{"compound": "InAl2N3", "space_group": "P3m1, #156", "system": "-2% [1-100] uniaxial strain", "method": "DFT-PBEsol", "unit-cell parameter a [Å]": 3.201, "lattice parameter c [Å]": 15.95, "mass density [g/cm³]": 4.883, "average nearest-neighbor distance ⟨dNN⟩ [Å]": 1.935, "shortest Al nearest-neighbour distance [Å]": 1.872, "maximum first-shell bond length around aluminum [Å]": 1.951}
{"compound": "SnCd2Se2Te", "space_group": "P3m1", "system": "at 4.5 GPa", "method": "DFT-PBEsol", "unit-cell parameter a [Å]": 4.068, "lattice parameter c [Å]": 9.855, "mass density [g/cm³]": 7.397, "average nearest-neighbor distance ⟨dNN⟩ [Å]": 2.827, "shortest Se nearest-neighbour distance [Å]": 2.780, "maximum first-shell bond length around selenium [Å]": 2.892}
{"compound": "Cs2PtI3F3", "space_group": "Fmm2, #42", "method": "DFT-r2SCAN", "remark": "doubtful", "unit-cell parameter a [Å]": 9.167}
{"compound": "V3Sb2", "space_group": "R-3m, #166", "system": "+1% equibiaxial strain in (0001)", "method": "DFT-r2SCAN", "unit-cell parameter a [Å]": 5.546, "lattice parameter c [Å]": 20.35, "mass density [g/cm³]": 7.286, "average nearest-neighbor distance ⟨dNN⟩ [Å]": 2.663, "shortest V nearest-neighbour distance [Å]": 2.597, "maximum first-shell bond length around vanadium [Å]": 2.948, "experimental value": "unstrained V3Sb2 (Fe3Sn2 type, R-3m): a = 5.551, c = 20.35 Å (X-ray diffraction), density 7.27 g/cm³ (X-ray density, X-ray diffraction)"}
{"compound": "Au4SnBi", "space_group": "R3, #146", "system": "8 GPa", "method": "DFT-r2SCAN", "unit-cell parameter a [Å]": 5.499, "lattice parameter c [Å]": 13.60, "mass density [g/cm³]": 15.60, "average nearest-neighbor distance ⟨dNN⟩ [Å]": 2.840, "mean distance d_avg of the 16 nearest atoms from the Bi site [Å]": 3.277}
{"compound": "TaWS3Se", "space_group": "P3m1", "system": "+1% biaxial strain in the (0001) plane", "method": "PBE+D3(BJ)", "unit-cell parameter a [Å]": 3.288, "lattice parameter c [Å]": 12.20, "mass density [g/cm³]": 7.852, "average nearest-neighbor distance ⟨dNN⟩ [Å]": 2.465, "shortest Ta nearest-neighbour distance [Å]": 2.448, "maximum first-shell bond length around tantalum [Å]": 2.582}
{"compound": "MnBiSbTe4", "system": "ultrathin sheet", "method": "DFT-PBEsol", "unit-cell parameter a [Å]": 4.216, "average nearest-neighbor distance ⟨dNN⟩ [Å]": 2.928, "vertical distance between the top and bottom atoms [Å]": 10.65}
{"compound": "NiAl3", "space_group": "R-3m", "system": "+0.75% uniaxial strain along [0001]", "method": "DFT-PBE", "unit-cell parameter a [Å]": 2.855, "lattice parameter c [Å]": 24.82, "mass density [g/cm³]": 3.969, "average nearest-neighbor distance ⟨dNN⟩ [Å]": 2.561, "shortest Al nearest-neighbour distance [Å]": 2.473, "maximum first-shell bond length around aluminum [Å]": 2.855, "experimental value": "unstrained NiAl3 (Pnma): density 3.957 g/cm³ (X-ray)"}
{"compound": "Cu3Se2", "space_group": "Cmm2", "method": "DFT-r2SCAN", "unit-cell parameter a [Å]": 8.955, "b-axis lattice constant [Å]": 8.956, "lattice parameter c [Å]": 4.327, "mass density [g/cm³]": 6.671, "average nearest-neighbor distance ⟨dNN⟩ [Å]": 2.435, "shortest Cu nearest-neighbour distance [Å]": 2.414, "experimental value": "Cu3Se2 (umangite, tetragonal, P-421m): density 6.604 g/cm³ (298 K, natural mineral)"}
{"compound": "Ti3Ge3S2O2", "space_group": "C2, #5", "method": "DFT-PBE", "unit-cell parameter a [Å]": 9.752, "b-axis lattice constant [Å]": 6.462, "lattice parameter c [Å]": 5.607, "mass density [g/cm³]": 4.825, "average nearest-neighbor distance ⟨dNN⟩ [Å]": 2.156, "β angle of the conventional unit cell [°]": 116.9}
{"compound": "LaMnO3", "space_group": "Pm-3m, #221", "method": "DFT-PBE", "unit-cell parameter a [Å]": 3.903, "mass density [g/cm³]": 6.757, "average nearest-neighbor distance ⟨dNN⟩ [Å]": 2.113, "shortest O nearest-neighbour distance [Å]": 1.951, "maximum first-shell bond length around oxygen [Å]": 1.951, "experimental value": "LaMnO3 (Pnma): density 6.84 g/cm³"}
{"compound": "MgCoF4", "space_group": "Cmmm, #65", "method": "DFT-PBEsol", "unit-cell parameter a [Å]": 6.548, "b-axis lattice constant [Å]": 6.578, "lattice parameter c [Å]": 3.115, "mass density [g/cm³]": 3.942, "average nearest-neighbor distance ⟨dNN⟩ [Å]": 1.992}
{"compound": "HfZrO4", "space_group": "P-4m2", "method": "DFT (LDA)", "unit-cell parameter a [Å]": 3.545, "lattice parameter c [Å]": 5.095, "mass density [g/cm³]": 8.655, "average nearest-neighbor distance ⟨dNN⟩ [Å]": 2.063, "shortest Hf nearest-neighbour distance [Å]": 2.057, "maximum first-shell bond length around hafnium [Å]": 2.309}
{"compound": "trirutile NiTa2O6", "method": "PBE+U", "unit-cell parameter a [Å]": 4.778, "lattice parameter c [Å]": 9.181, "experimental value": "a = 4.722, c = 9.15 Å (trirutile)"}
{"compound": "NbTiO4", "space_group": "Cmmm, #65", "method": "DFT-PBE", "unit-cell parameter a [Å]": 6.683, "b-axis lattice constant [Å]": 6.825, "lattice parameter c [Å]": 2.984, "mass density [g/cm³]": 4.997, "average nearest-neighbor distance ⟨dNN⟩ [Å]": 2.003}
{"compound": "PtPdGeSi", "space_group": "Pm, #6", "method": "DFT-PBEsol", "unit-cell parameter a [Å]": 5.676, "b-axis lattice constant [Å]": 3.567, "lattice parameter c [Å]": 6.069, "mass density [g/cm³]": 10.87, "average nearest-neighbor distance ⟨dNN⟩ [Å]": 2.457, "β angle of the conventional unit cell [°]": 90.01}
{"compound": "SrCaCo2O5", "space_group": "Pmmm", "method": "DFT-PBEsol", "unit-cell parameter a [Å]": 3.582, "b-axis lattice constant [Å]": 5.367, "lattice parameter c [Å]": 5.393, "mass density [g/cm³]": 5.215, "average nearest-neighbor distance ⟨dNN⟩ [Å]": 1.983}
{"compound": "CdI2-type FeI2", "system": "-4.5% equibiaxial strain in (0001)", "method": "rev-vdW-DF2", "unit-cell parameter a [Å]": 3.782, "lattice parameter c [Å]": 6.808, "mass density [g/cm³]": 6.099, "average nearest-neighbor distance ⟨dNN⟩ [Å]": 2.759, "shortest Fe nearest-neighbour distance [Å]": 2.759, "maximum first-shell bond length around iron [Å]": 2.759, "experimental value": "unstrained FeI2 (CdI2 type, P-3m1): a = 4.04, c = 6.75 Å; unstrained FeI2 (P-3m1): density 5.31 g/cm³ (given as specific gravity)"}
{"compound": "GdOsGa3", "space_group": "Pm-3m, #221", "method": "PBE+U", "unit-cell parameter a [Å]": 6.476}
{"compound": "LaTaO4", "space_group": "P2/c, #13", "system": "-0.5% [001] uniaxial strain", "method": "DFT-r2SCAN", "unit-cell parameter a [Å]": 5.328, "b-axis lattice constant [Å]": 5.733, "lattice parameter c [Å]": 5.452, "mass density [g/cm³]": 7.705, "average nearest-neighbor distance ⟨dNN⟩ [Å]": 2.002, "shortest Ta nearest-neighbour distance [Å]": 1.868}
{"compound": "Sb2WO6", "space_group": "Aea2, #41", "system": "-2% equibiaxial strain in (001)", "method": "DFT (LDA)", "unit-cell parameter a [Å]": 5.184, "b-axis lattice constant [Å]": 16.24, "lattice parameter c [Å]": 5.439, "mass density [g/cm³]": 7.593, "average nearest-neighbor distance ⟨dNN⟩ [Å]": 1.922, "shortest W nearest-neighbour distance [Å]": 1.794, "experimental value": "unstrained Sb2WO6 (tungstibite, P21212): density 6.9 g/cm³ (single crystal)"}
{"compound": "PbSnCTe", "space_group": "R3m, #160", "system": "+3% [11-20] uniaxial strain", "method": "rev-vdW-DF2", "unit-cell parameter a [Å]": 3.488, "lattice parameter c [Å]": 28.09, "mass density [g/cm³]": 7.645, "average nearest-neighbor distance ⟨dNN⟩ [Å]": 2.396, "shortest Pb nearest-neighbour distance [Å]": 2.409, "maximum first-shell bond length around lead [Å]": 2.409}
{"compound": "Be12Ti", "space_group": "I4/mmm, #139", "method": "DFT-PBE", "unit-cell parameter a [Å]": 7.338, "lattice parameter c [Å]": 4.179, "mass density [g/cm³]": 2.302, "average nearest-neighbor distance ⟨dNN⟩ [Å]": 2.168, "experimental value": "a = 7.376, c = 4.2 Å (powder, 303 K, X-ray diffraction), density 2.28 g/cm³ (ceramic)"}
{"compound": "PbZrO3", "space_group": "P4mm, #99", "system": "+0.75% equibiaxial strain in (001)", "method": "DFT-PBEsol", "unit-cell parameter a [Å]": 4.144, "lattice parameter c [Å]": 4.219, "mass density [g/cm³]": 7.937, "average nearest-neighbor distance ⟨dNN⟩ [Å]": 2.139, "shortest Zr nearest-neighbour distance [Å]": 1.975, "maximum first-shell bond length around zirconium [Å]": 2.245, "experimental value": "unstrained PbZrO3 (Pbam): density 8.3 g/cm³"}
{"compound": "GaAl2PAs2", "space_group": "P3m1, #156", "method": "DFT-PBE", "unit-cell parameter a [Å]": 4.003, "lattice parameter c [Å]": 9.802, "mass density [g/cm³]": 3.717, "average nearest-neighbor distance ⟨dNN⟩ [Å]": 2.434}
{"compound": "ordered Si3.5Ge0.5C3", "space_group": "Imm2, #44", "system": "+1.6% [001] uniaxial strain", "method": "DFT-PBE", "unit-cell parameter a [Å]": 3.092, "b-axis lattice constant [Å]": 22.95, "lattice parameter c [Å]": 4.596, "mass density [g/cm³]": 3.476, "average nearest-neighbor distance ⟨dNN⟩ [Å]": 1.938, "shortest C nearest-neighbour distance [Å]": 1.884}
{"compound": "Li2PdH4", "space_group": "I4/mmm, #139", "system": "-1.5% equibiaxial strain in (001)", "method": "DFT-PBE", "unit-cell parameter a [Å]": 4.767, "lattice parameter c [Å]": 5.677, "mass density [g/cm³]": 3.200, "average nearest-neighbor distance ⟨dNN⟩ [Å]": 1.804, "shortest Pd nearest-neighbour distance [Å]": 1.644, "maximum first-shell bond length around palladium [Å]": 1.644}
{"compound": "MoSeTe", "space_group": "P6_3mc, #186", "system": "+1% equibiaxial strain in (0001)", "method": "rev-vdW-DF2", "unit-cell parameter a [Å]": 3.459, "lattice parameter c [Å]": 13.47, "mass density [g/cm³]": 7.198, "average nearest-neighbor distance ⟨dNN⟩ [Å]": 2.619, "shortest Se nearest-neighbour distance [Å]": 2.561, "maximum first-shell bond length around selenium [Å]": 2.561}
{"compound": "Rb2LiV3F12", "space_group": "R-3m, #166", "method": "PBE+U", "unit-cell parameter a [Å]": 7.503, "lattice parameter c [Å]": 17.84}
{"compound": "ordered Zr0.8Hf0.2O2", "space_group": "R-3m, #166", "system": "8 GPa", "method": "DFT-PBEsol", "unit-cell parameter a [Å]": 3.543, "lattice parameter c [Å]": 43.40, "mass density [g/cm³]": 7.427, "average nearest-neighbor distance ⟨dNN⟩ [Å]": 2.167, "shortest Hf nearest-neighbour distance [Å]": 2.157, "maximum first-shell bond length around hafnium [Å]": 2.166}
{"compound": "SnNbMoSe6", "space_group": "P3m1, #156", "method": "rev-vdW-DF2", "unit-cell parameter a [Å]": 3.574, "lattice parameter c [Å]": 18.37, "mass density [g/cm³]": 6.384, "average nearest-neighbor distance ⟨dNN⟩ [Å]": 2.631}
{"compound": "ordered In0.5Al0.5N", "space_group": "Cm, #8", "system": "+3.6% [010] uniaxial strain", "method": "DFT-r2SCAN", "unit-cell parameter a [Å]": 12.08, "b-axis lattice constant [Å]": 3.425, "lattice parameter c [Å]": 7.841, "mass density [g/cm³]": 5.406, "average nearest-neighbor distance ⟨dNN⟩ [Å]": 1.961, "shortest Al nearest-neighbour distance [Å]": 1.874}